DFT results

rev-vdW-DF2 gives 2H-CuInO2 (P63/mmc) (remark: doubtful: the gap is so narrow that the bands may be crossed or inverted) a calculated min. direct gap of 0.670 eV. PBEsol predicts that PtNi₃Ge₂Si₂ (P4mm) has a D(E) averaged from about 0.2 eV below to about 0.2 eV above EF of 0.327 states/eV per atom. GFN1-xTB (tight binding) predicts that AlB₃N₄ (Imm2) (at 2 GPa) has an effective mass of electrons of 0.84 mₑ. r2SCAN predicts that YLuO₃ (P3m1) has a harmonic mean of the directional hole effective masses of 0.874 mₑ. PBE gives Mg₃Zn₂CdS₃Se₃ (P31m) (+1.2% uniaxial strain along [0001]) a harmonic mean of the directional hole effective masses of 0.345 mₑ. PET-OMat-S (machine-learned potential) predicts that Al4P2AsSb (R3m) has a formation enthalpy of -0.42 eV per atom. LDA predicts that TiAlO3 (R3c) (+3% uniaxial strain along [1-100]) has a D(E) averaged from about 0.2 eV below to about 0.2 eV above EF of 0.516 states/eV per atom, a spin polarization near the Fermi level of 97.28 % and a max. atomic spin moment ms of 0.863 μB. PET-OMat-S (machine-learned potential) gives Co₂RuSi (Fm3̄m) (remark: without LO-TO splitting) a highest Γ-point phonon frequency of 256 cm-1. In the lab, MnCoP (Pnma) shows a saturation moment per atom of 1 μB (approximate). PBEsol gives MnCoP (Pnma) a magnetic moment per atom of 0.90 Bohr magnetons per atom. PET-OMAD-S (machine-learned potential) predicts that InBSb₂ (P4̄m2) (-1% biaxial strain in the (001) plane) has a volume per atom of 25.0 Å³ per atom. PBE+U gives MgCrFe₄O₈ (Imm2) a magnetic moment per atom of 0.29 Bohr magnetons per atom. MACE-MPA-0 (machine-learned potential) predicts that LuScTa₂O₈ (P2) (+1.6% biaxial strain in the (001) plane) has a volume per atom of 12.6 Å³ per atom. optB88-vdW predicts that GeC₃O₈ (C2) (+4.5% biaxial strain in the (001) plane, other dimensions held) has a harmonic mean of the directional hole effective masses of 2.136 mₑ. PBEsol+D3(BJ) predicts that Ga3AlN2P2 (Cmm2) (+2.4% biaxial strain in the (001) plane) has a volume per atom of 15.4 Å³ per atom. PBE predicts that K2TaNbO6 (P4mm) (+0.75% uniaxial strain along [100]) (remark: doubtful) has a harmonic mean of the directional hole effective masses of 1.553 mₑ. MACE-MPA-0+D3(BJ) (machine-learned potential) gives LuTaO4 (Imm2) a formation enthalpy of -3.40 eV per atom. PBEsol gives Cd2Zn3S5 (R3m) (-3% biaxial strain in the (11-20) plane, other dimensions held) an average nearest-neighbor distance of 2.311 angstrom, a minimum first-shell distance around Zn of 2.267 angstrom and a largest Zn–ligand distance in the first coordination shell of 2.321 angstrom. HSE06 predicts that InScO3 (C2/m) has a calculated band gap of 4.55 eV. PBEsol predicts that Si₄Ge₂CSn (P3m1) (P3m1 order with 27% unlike pairs) has a D_calc of 4.101 g/cm3, an average nearest-neighbor distance of 2.266 angstrom, an a-axis length of 3.787 angstrom and a c of 25.32 angstrom. PET-MAD-S 1.6 (machine-learned potential) gives a 2D sheet of WSeTe (+1% uniaxial strain along a shortest lattice vector, other dimensions held) an E_strain of 0.805 meV/atom and a uniaxial stress (tension positive) of 0.753 N/m. In the lab, Ir (Fm-3m) shows a volume of 14.15 Å³/atom (diffraction). r2SCAN predicts that hcp Ir (P63/mmc) has a volume per atom of 14.4 Å³ per atom. r2SCAN gives Zr₃VC₄ (Pm3̄m) (+2% biaxial strain in the (110) plane, other dimensions held) an average nearest-neighbor distance of 2.322 angstrom, a minimum first-shell distance around Zr of 2.322 angstrom and a largest Zr–ligand distance in the first coordination shell of 2.345 angstrom. Measurements on InAs (F-43m) find a Poisson's ratio of 0.3, a longitudinal speed of sound of 4.35 km/s and a transverse speed of sound of 2.35 km/s. Measurements on InAs (sphalerite, F-43m) find a Debye temperature of 249 K (0 K). r2SCAN gives rock-salt InAs (Fm-3m) a C44 of 22.43 GPa, an isotropic Poisson ratio (VRH) of 0.304, a vL (polycrystal) of 4.101 km s⁻¹, a transverse sound velocity vt of the polycrystalline aggregate of 2.174 km s⁻¹ and a θD^el of 254.4 K. PBE+D3(BJ) gives Sn₂SSe₃ (P3m1) a D_calc of 5.654 g/cm3, an average nearest-neighbor distance of 2.687 angstrom, an a-axis length of 3.797 angstrom, a c of 11.91 angstrom and a mean Sn-site bond distance (CN = 6) of 2.694 angstrom. MACE-MPA-0 (machine-learned potential) gives Sr₂RuZrO₆ (I4/m) (remark: without LO-TO splitting) a highest Γ-point phonon frequency of 720 cm-1. r2SCAN gives B4N3Sb (Cm) a mean Sb-site bond distance (CN = 4) of 2.438 angstrom. PBE gives KLaHf2O6 (C2/m) a D_calc of 5.466 g/cm3, an average nearest-neighbor distance of 2.109 angstrom, an a-axis length of 11.89 angstrom, a lattice parameter b of 5.754 angstrom, a c of 6.066 angstrom and a ∠(a, c) of the conventional cell of 112.5 degrees. rev-vdW-DF2 predicts that NaN₃ (C2/m) (at 3 GPa) has a harmonic mean of the directional hole effective masses of 2.297 mₑ. PBE+D3(BJ) gives CdAs₂O₆ (P3̄1m) a calculated band gap of 1.91 eV. LDA+SOC predicts that Pt₄SiGe₃ (Pm) (+2% biaxial strain in the (100) plane) has a D(E) averaged from about 0.2 eV below to about 0.2 eV above EF of 0.306 states/eV per atom. optB86b-vdW gives TaCuAl₂ (I4/mmm) a volume per atom of 15.4 Å³ per atom. revPBE+D3(BJ) gives Al3P2As (P3m1) a formation enthalpy of -0.47 eV per atom.